Simulation summary

With r2SCAN+D3(BJ), we obtain for SnSb2P2I2 (space group R3m) a density of states within about 0.2 eV of the Fermi energy of 0.530 states/eV per atom.
With SCAN, we obtain for NiAs-type CrSb (space group P63/mmc) (+3.6% biaxial strain in the (10-10) plane) a density of states within about 0.2 eV of the Fermi energy of 0.464 states/eV per atom, a mean Fermi speed of 4.441 10⁵ m/s, a spin polarization near EF of 72.88 % and a max. atomic spin moment ms of 3.262 μB. In the lab, unstrained CrSb (NiAs type, P63/mmc) shows an ordered moment of 2.8 μB (for Cr, neutron diffraction).
With r2SCAN meta-GGA, we obtain for Mn4GaAlB4 (space group C2/m) (+1.5% biaxial strain in the (010) plane) a density of states within about 0.2 eV of the Fermi energy of 0.562 states/eV per atom, a spin polarization near EF of -44.40 % and a max. atomic spin moment ms of 2.489 μB.
With DFT (PBE), we obtain for Fe₃Co₂Pd₅ (space group C2/m, #12) a density of states within about 0.2 eV of the Fermi energy of 0.893 states/eV per atom, a spin polarization near EF of -68.35 % and a max. atomic spin moment ms of 3.011 μB.
Calculations on SnTiC₂ (space group R-3m, #166) ((0001) in-plane biaxial strain of -3.6%) with PW91 yield a density of states within about 0.2 eV of the Fermi energy of 0.240 states/eV per atom and a mean Fermi speed of 5.140 10⁵ m/s.
With DFT (PBEsol), we obtain for FeB-type TiSi ((100) in-plane biaxial strain of +1%) a density of states within about 0.2 eV of the Fermi energy of 0.302 states/eV per atom, an energy difference ΔE with respect to the unstrained lattice of 2.439 meV atom⁻¹ and an average in-plane stress (tensile positive) of 2.891 GPa.
With r2SCAN meta-GGA, we obtain for Cu₂OSe (space group P-4m2, #115) (+6.75% shear, axes [100] and [001]) a density of states within about 0.2 eV of the Fermi energy of 0.435 states/eV per atom and a mean Fermi speed of 4.567 10⁵ m/s.
Calculations on nickeline (NiAs) (space group P6₃/mmc, #194) with r2SCAN meta-GGA yield a density of states within about 0.2 eV of the Fermi energy of 0.524 states/eV per atom and a mean Fermi speed of 5.739 10⁵ m/s.
With DFT (PBEsol), we obtain for CrMoN2 (space group Pmm2) (+1% biaxial strain in the (001) plane) a density of states within about 0.2 eV of the Fermi energy of 0.665 states/eV per atom and a mean Fermi speed of 3.370 10⁵ m/s.
With WC, we obtain for fluorite-type CoSi₂ a density of states within about 0.2 eV of the Fermi energy of 0.350 states/eV per atom and a mean Fermi speed of 7.375 10⁵ m/s.
With DFT (PBEsol), we obtain for β-FeB (space group Pnma, #62) ((001) in-plane biaxial strain of -0.75%) a density of states within about 0.2 eV of the Fermi energy of 0.799 states/eV per atom, a spin polarization near EF of -72.74 % and a max. atomic spin moment ms of 1.234 μB. In the lab, unstrained FeB (Pnma) shows an ordered moment of 1.1 μB (for Fe, 4 K, magnetisation).
With rev-vdW-DF2, we obtain for Bi2Sb (space group C2/m) (+2% uniaxial strain along [001]) (remark: doubtful) a density of states within about 0.2 eV of the Fermi energy of 0.106 states/eV per atom.
With r2SCAN meta-GGA, we obtain for ScLiSn (space group F-43m, #216) a density of states within about 0.2 eV of the Fermi energy of 0.156 states/eV per atom and a mean Fermi speed of 4.038 10⁵ m/s.
Calculations on a sheet of RuFeBr6 with DFT (PBE) yield a density of states within about 0.2 eV of the Fermi energy of 0.776 states/eV per atom, a spin polarization near EF of -94.50 % and a max. atomic spin moment ms of 3.604 μB.
Calculations on Ti2S3Se (space group P3m1) with DFT (PBE) yield a density of states within about 0.2 eV of the Fermi energy of 0.225 states/eV per atom.
Calculations on ordered MnSi₀.₅Ge₀.₅ (space group P2₁, #4) with DFT (PBE) yield a density of states within about 0.2 eV of the Fermi energy of 0.688 states/eV per atom, a spin polarization near EF of -42.94 % and a max. atomic spin moment ms of 1.123 μB.
Calculations on RuNiGeSi (space group Pm, #6) with r2SCAN meta-GGA (remark: doubtful) yield a density of states within about 0.2 eV of the Fermi energy of 0.207 states/eV per atom.
Calculations on AgSn₃ (space group Pm-3m, #221) (+1.5% shear, axes [001] and [110]) with DFT (PBE) (remark: doubtful) yield a density of states within about 0.2 eV of the Fermi energy of 0.387 states/eV per atom and an energy difference ΔE with respect to the unstrained lattice of 0.243 meV atom⁻¹.
With PBE+D3(BJ), we obtain for HfTe₂ (space group P-3m1, #164) a density of states within about 0.2 eV of the Fermi energy of 0.298 states/eV per atom and a mean Fermi speed of 5.130 10⁵ m/s.
Calculations on ZrNiSi2 (space group Pmn21) (-1.5% biaxial strain in the (010) plane, other dimensions held) with AM05 yield a density of states within about 0.2 eV of the Fermi energy of 0.288 states/eV per atom.
With DFT-LDA, we obtain for ordered Zr₀.₅Ti₀.₅N (space group R-3m, #166) ((0001) in-plane biaxial strain of -1%) a density of states within about 0.2 eV of the Fermi energy of 0.370 states/eV per atom, an energy difference ΔE with respect to the unstrained lattice of 3.201 meV atom⁻¹ and an average in-plane stress (tensile positive) of -4.913 GPa.
With DFT (PBE), we obtain for FeCoPdCu (space group Pmmm, #47) ((001) in-plane biaxial strain of +3%) a density of states within about 0.2 eV of the Fermi energy of 0.862 states/eV per atom, a mean Fermi speed of 2.902 10⁵ m/s, a spin polarization near EF of -62.36 % and a max. atomic spin moment ms of 2.973 μB.
With DFT (PBEsol), we obtain for PbIrPAs (space group P3m1, #156) a density of states within about 0.2 eV of the Fermi energy of 0.472 states/eV per atom and a mean Fermi speed of 6.022 10⁵ m/s.
Calculations on Ni₃In₂ (space group R-3m, #166) (+1.2% shear, axes [11-20] and [1-100]) with DFT (PBEsol) yield a density of states within about 0.2 eV of the Fermi energy of 0.513 states/eV per atom.